compound; space group; system; experiment; functional; remark; result
BiVSe4; Cmmm; on the lattice of BiNbSe4; -; PW91; -; density of states within about 0.2 eV of the Fermi energy 0.743 states/eV per atom
cubic SnCd2O4; -; -; -; LDA; doubtful: it includes the strain energy of another functional's geometry; energy per atom referenced to the Pbam structure 128.5 meV atom⁻¹
MoW2N3; P-6m2; -; -; GGA-PBE; -; "density of states within about 0.2 eV of the Fermi energy 0.550 states/eV per atom; intraband plasma frequency ωp (isotropic average) 6.715 eV; in-plane Drude plasma frequency 6.840 eV; c-axis Drude plasma frequency 6.459 eV; direction-averaged resistivity scaling figure of merit (ρ0λ) 6.495 10⁻¹⁶ Ω m²; ρ0λ within the basal plane 6.192 10⁻¹⁶ Ω m²"
PbZnTe2; P-4m2; -; -; GGA-PBEsol; -; formation energy from the elements -0.18 eV/atom
MoReS4; -; sheet, +0.8% biaxial strain in its plane; -; GGA-PBE; -; work function φ 4.48 eV
MoW2S3Se3; -; free-standing 2D crystal, uniaxially strained in-plane by -1.2%, normal to a shortest lattice vector; -; HSE06@PBE; -; theoretical lowest direct bandgap 2.385 eV
Hg2SeTe; P-4m2; -; -; PET-OMat-S (machine-learned potential); -; atomic volume 33.9 Å3/atom
SnGe3O8; Cmmm; under uniaxial strain of -4.5% in the [001] direction; -; GGA-PBE; -; theoretical band gap 1.30 eV
B1 YN; -; under uniaxial strain of -1.6% in the [110] direction; unstrained YN (Fm-3m): smallest direct gap 1.45 eV (powder, optical absorption edge); B3LYP; -; theoretical lowest direct bandgap 1.993 eV
TiSnPb2O6; Imm2; -; -; MACE-MPA-0 (machine-learned potential); -; atomic volume 13.6 Å3/atom
Ge4HfSnO8; P2/m; -; -; GGA-PBE; -; conduction-band effective mass 0.67 m_e
CoGe2TeO6; Fm-3m; -; -; GGA-PBE; -; "density of states within about 0.2 eV of the Fermi energy 0.645 states/eV per atom; spin polarisation in the vicinity of the Fermi level -98.15 %; maximum atom-resolved spin moment 2.436 μB"